Calculated properties

[GGA-PBEsol] Ga2CuAsS2 [I-4m2], +2% axial strain along [100] at fixed cross-section (remark: without LO-TO splitting): highest zone-center phonon = 335 cm⁻¹
[r²SCAN] TlKI2 [R3m] (remark: without LO-TO splitting): highest zone-center phonon = 110 cm⁻¹
[PET-OMat-S+D3(BJ) (machine-learned potential)] greenockite (CdS) (remark: without LO-TO splitting): highest zone-center phonon = 296 cm⁻¹; vs measured: CdS (F-43m): highest zone-centre phonon 246 cm⁻¹ (film, 4.1 nm, 100 K, in situ resonant Raman)
[GGA-PBEsol] HfRh [Pm-3m] (remark: without LO-TO splitting): highest zone-center phonon = 148 cm⁻¹